Calculated properties

HfNb<sub>3</sub>CN<sub>3</sub> in Pm-3m by BEEF-vdW → volume 11.2 Å³ per atom
Ta<sub>2</sub>CuPdAl<sub>2</sub> in C2/m by HISS → volume 14.9 Å³ per atom
TbSBr in Pmmn by rVV10 (remark: not the ground state) → volume 29.5 Å³ per atom
Cu<sub>2</sub>InAlSe<sub>4</sub> in I-42m by DFT-LDA → volume 22.0 Å³ per atom
Ca<sub>3</sub>Ni<sub>2</sub>O<sub>5</sub> in Immm by r²SCAN → volume 11.7 Å³ per atom
FeCo<sub>2</sub>Pt in P4/mmm by HSE → volume 13.3 Å³ per atom
SrCaF2 in R-3m by r²SCAN → volume 23.0 Å³ per atom
BeAg2GeO4 in I-4 by r2SCAN+D3(BJ)-ATM → volume 11.7 Å³ per atom
AuIn<sub>3</sub>As<sub>2</sub>Te<sub>2</sub> in P-4m2, pressure: 4 GPa by PET-OMat-S (machine-learned potential) → volume 29.7 Å³ per atom
CaPdAu6 in I4/mmm by GGA-PBEsol → volume 17.4 Å³ per atom
BaIn<sub>2</sub>Ga<sub>2</sub> in I4/mmm by MS1 → volume 26.1 Å³ per atom
V2B3 in Cmcm by r2SCAN+D3(BJ) → volume 8.1 Å³ per atom [expt.: volume 8.41 Å³/atom (diffraction)]
SrSnSe<sub>2</sub> in R-3m by GGA-PBEsol → volume 28.5 Å³ per atom
InAl<sub>3</sub>Se<sub>4</sub> in P6<sub>3</sub>mc, pressure: 1.5 GPa by r2SCAN+D3(BJ) → volume 24.8 Å³ per atom
Ga<sub>2</sub>Al<sub>2</sub>PSb<sub>3</sub> in R3m by r²SCAN → volume 27.0 Å³ per atom
In4Ni4BiSb3 in P-43m by PET-OMat-S (machine-learned potential) → volume 21.0 Å³ per atom